Within MACE-MPA-0 (machine-learned potential), alpha-cristobalite SiO₂ (space group P4₁2₁2) is found to have an atomic volume of 16 Å^3/atom. Experimentally, it has a volume of 14.27 Å³/atom (diffraction).

Al₆Cu₃IrRu₄ (space group Amm2) (+3% [001]/[010] shear strain) was studied in PET-MAD-S 1.6 (machine-learned potential), where its strain energy equals 2.000 meV/atom and its shear stress equals 1.644 GPa.

Ti₆CP₅ (space group P2/m) was studied in DFT-PBEsol, where its crystal density equals 4.441 g/cm^3, its mean NN distance equals 2.331 angstrom, its unit cell dimension a equals 5.992 angstrom, its lattice parameter b equals 3.384 angstrom, its unit-cell parameter c equals 8.373 angstrom and its conventional-cell β equals 90.55 degrees.

Within DFT-r2SCAN, HfTiSr₂O₆ (space group P4/mmm) is found to have an enthalpy of formation of -3.6 eV per atom.

Within PBE0@PBE, cubic perovskite CdCsF₃ (space group Pm3̄m) (uniaxially strained by +2% along [110]) is found to have a calculated direct band gap of 7.412 eV.

TiIn₂SrO₆ (space group R32) was studied in DFT-PBEsol, where its enthalpy of formation equals -2.1 eV per atom.

Al₅P₂As₃ (space group R3m) was studied in GFN1-xTB (tight binding), where its atomic volume equals 21 Å^3/atom.

Within PBE+U, VGaO₄ (space group Cmmm) is found to have an average electron effective mass of 0.76 m_0.

Within LDA (VWN), C49 HfGe₂ ((001) in-plane biaxial strain of +1%) is found to have an electronic density of states near the Fermi level (within about 0.2 eV) of 0.281 states/eV per atom.

Within DFT-PBE, Cd3PbS2Se2 (space group Pm) is found to have an enthalpy of formation of -0.6 eV per atom.

Ni2CuSn (space group R3m) (-1% biaxial strain in the (0001) plane) was studied in DFT-PBEsol, where its atomic volume equals 13 Å^3/atom. Measurements on unstrained Ni2CuSn (Fm-3m) find a volume of 13.05 Å³/atom (diffraction).

NbTa₂TiN₄ (space group P2/m) was studied in DFT (LDA) (remark: doubtful: it includes the strain energy of another functional's geometry), where its enthalpy of formation equals -1.6 eV per atom.

Within PET-OMAD-S (machine-learned potential), AlInTi₆C₂ (space group P4/mmm) (+2.25% [001]/[100] shear strain) is found to have a strain energy of 1.595 meV/atom and a shear stress of 1.598 GPa.

Within PET-OMat-S (machine-learned potential), CoRuSi₄ (space group R3̄m) is found to have a Hill-averaged shear modulus GH of 44.69 GPa, an E_Hill of 122.6 GPa, an elastic tensor component C11 of 202.6 GPa, an elastic tensor component C12 of 118.4 GPa, an elastic tensor component C13 of 143.7 GPa and an elastic tensor component C33 of 221.7 GPa.

Within PBE0@PBE, PtZrS₄ (space group P2/m) (uniaxially strained by +2% along [001]) is found to have a calculated direct band gap of 2.193 eV.

Within MACE-MPA-0 (machine-learned potential), In₄Au (space group Ccce) ((001) in-plane biaxial strain of +1.5%) is found to have an atomic volume of 26 Å^3/atom.

TaHfMoC3 (space group P3m1) was studied in DFT-r2SCAN, where its calculated bandgap equals 0.0 eV.

Zr₂CO (space group R3̄m) was studied in DFT (LDA), where its atomic volume equals 12 Å^3/atom.

Within DFT (LDA), Nb₃Sr₂BaO₉ (space group P3̄m1) is found to have a calculated bandgap of 0.0 eV.

Within DFT-PBE, HfCdRb₂S₄ (space group P6̄m2) (fixed Rb₂CdHfSe₄ cell) is found to have a mean NN distance of 2.705 angstrom and a mean first-shell distance ⟨R⟩ for the S site of 2.645 angstrom.

Within SevenNet-l3i5 (machine-learned potential), Ga₄AsSb₃ (space group Amm2) (remark: without LO-TO splitting) is found to have a top zone-centre optical mode of 196 cm⁻¹.

Within PBE+U, Hg₃Rh₃GdGe₄ (space group P6̄m2) is found to have a unit cell dimension a of 7.854 angstrom and a unit-cell parameter c of 3.888 angstrom.

Within DFT-r2SCAN, Ba3B2V3O12 (space group P-62m) is found to have a magnetic moment per atom of 0.1 μB/atom.

AlGa₃N₄ (space group P3m1) (uniaxially strained by -0.75% along [0001]) was studied in DFT-PBE (remark: without LO-TO splitting), where its top zone-centre optical mode equals 747 cm⁻¹.